DFT results

CuAuMnGeSe4 (I-4)
functional: vdW-DF2
magnetization M: 0.45 Bohr magnetons per atom

monoclinic HfVSi2O7 (No. 5)
functional: SCAN
magnetization M: 0.27 Bohr magnetons per atom

tetragonal intermetallic Co2MnAl (No. 123)
functional: optB88-vdW
magnetization M: 1.01 Bohr magnetons per atom
measured: Co2MnAl (Fm-3m): saturation moment per atom 1.018 μB

Mn4CP (I422), on the lattice of Mn4BC
functional: GGA-PBEsol
magnetization M: 0.13 Bohr magnetons per atom

tetragonal intermetallic PtNi2Al (No. 119)
functional: vdW-DF-C09
magnetization M: 0.05 Bohr magnetons per atom

hexagonal intermetallic BaNi3Ag2 (No. 191), using the BaPt3Ag2 cell parameters
functional: r²SCAN
magnetization M: 0.31 Bohr magnetons per atom

orthorhombic intermetallic YFeAl2 (No. 63)
functional: HSE
magnetization M: 0.58 Bohr magnetons per atom

orthorhombic intermetallic PrIrPt (No. 74), -1% [100] uniaxial strain
functional: GGA-PBEsol
magnetization M: 0.68 Bohr magnetons per atom

RhCo3Zn4 (P4/mmm)
functional: GGA-PBEsol
magnetization M: 0.29 Bohr magnetons per atom

SrRuO3 (I4/mcm), +2% uniaxial strain along [001], other dimensions held
functional: AM05
magnetization M: 0.33 Bohr magnetons per atom
measured: unstrained SrRuO3 (orthorhombic): saturation moment per atom 0.28 μB (low temperature)

cubic vanadium rhodium antimonide (VRhSb) (No. 216), at 5 GPa
functional: SCAN
magnetization M: 0.33 Bohr magnetons per atom

tetragonal cesium manganese fluoride (Cs2MnF5) (No. 123)
functional: PBEsol+U
magnetization M: 0.00 Bohr magnetons per atom

tetragonal silver nickel vanadium sulfide (AgNi2VS4) (No. 111), +2.4% [110] uniaxial strain
functional: DFT-LDA
magnetization M: 0.20 Bohr magnetons per atom

cubic francium cesium copper fluoride (Fr2CsCuF6) (No. 225), using the Fr2CsAgF6 cell parameters
functional: HSE
magnetization M: 0.20 Bohr magnetons per atom

NiCoS2 (P-4m2)
functional: optB88-vdW
magnetization M: 0.00 Bohr magnetons per atom

Er2BiN2 (I4/mmm)
functional: PBEsol+SOC
magnetization M: 1.07 Bohr magnetons per atom

orthorhombic europium palladium platinum germanide (Eu2PdPtGe6) (No. 38)
functional: AM05+U+SOC
magnetization M: 1.39 Bohr magnetons per atom

rhombohedral barium lanthanum ruthenium oxide (Ba2LaRuO6) (No. 148), +1% [0001] uniaxial strain
functional: mBJ
remark: not the ground state
magnetization M: 0.30 Bohr magnetons per atom

L12 MnNi3, +1% [110] uniaxial strain
functional: LDA (VWN)
magnetization M: 1.10 Bohr magnetons per atom
measured: unstrained MnNi3 (Cu3Au type (L1_2), Pm-3m): saturation moment per atom 1.02 μB

monoclinic VSeBr (No. 11), at 6 GPa
functional: revTPSS
magnetization M: 0.67 Bohr magnetons per atom

rhombohedral cadmium manganese tin oxide (CdMn2SnO6) (No. 146)
functional: N12-SX
magnetization M: 0.80 Bohr magnetons per atom

orthorhombic intermetallic TiAg (No. 51)
functional: HSE
magnetization M: 0.77 Bohr magnetons per atom

tetragonal Mn4Fe2GeSi (No. 115), at 16 GPa
functional: GGA-PBEsol
magnetization M: 0.51 Bohr magnetons per atom

orthorhombic copper chromium oxide (CuCrO2) (No. 63), under uniaxial strain of +3% in the [100] direction, other dimensions fixed
functional: GGA-PBEsol
magnetization M: 0.00 Bohr magnetons per atom

cubic intermetallic Co4HfGa3 (No. 229)
functional: HSE
magnetization M: 0.56 Bohr magnetons per atom

orthorhombic Hg4MnSe2Te3 (No. 44)
functional: HISS
remark: not the ground state
magnetization M: 0.50 Bohr magnetons per atom

rhombohedral LaBiRuAlO6 (No. 146), at 12 GPa
functional: PBEsol+SOC
magnetization M: 0.10 Bohr magnetons per atom

Mn2CoSn (F-43m)
functional: revTPSS
magnetization M: 2.07 Bohr magnetons per atom
measured: saturation moment per atom 0.745 μB (polycrystal, 5 K, SQUID)

tetragonal intermetallic Nb6Mo4CoRu (No. 139)
functional: HSE
magnetization M: 0.12 Bohr magnetons per atom

cubic intermetallic MnRhPtAl (No. 216)
functional: GGA-PBEsol
magnetization M: 1.13 Bohr magnetons per atom

NiAs-type CrTe (P63/mmc)
functional: r²SCAN
magnetization M: 2.00 Bohr magnetons per atom
measured: saturation moment per atom 1.2 μB (extrapolated to 0 K)

rhombohedral copper chromium selenide (CuCrSe2) (No. 160), at 15 GPa
functional: r2SCAN+rVV10
magnetization M: 0.75 Bohr magnetons per atom